Simulation summary

[r2SCAN meta-GGA] Lu2Cr2C3 [C2/m]: volume = 12.7 Å³/atom
[r2SCAN meta-GGA] Ca2HfO4 [No. 55]: volume = 13.1 Å³/atom
[HSE06 hybrid DFT] AgGaTe2 [No. 26]: volume = 31.1 Å³/atom [experimental value: AgGaTe2 (I-42d): volume 29.51 Å³/atom (diffraction)]
[GGA-PBEsol] LaY2PdAg2 [No. 123]: volume = 23.2 Å³/atom
[r2SCAN meta-GGA] Ge2SiSe4 [No. 7]: volume = 29.2 Å³/atom
[r2SCAN meta-GGA] AgAlH4 [No. 82]: volume = 13.6 Å³/atom
[r²SCAN+rVV10] Ti3PtN [No. 140]: volume = 13.5 Å³/atom
[r2SCAN meta-GGA] Na4Be4AsP3 [No. 187]: volume = 17.5 Å³/atom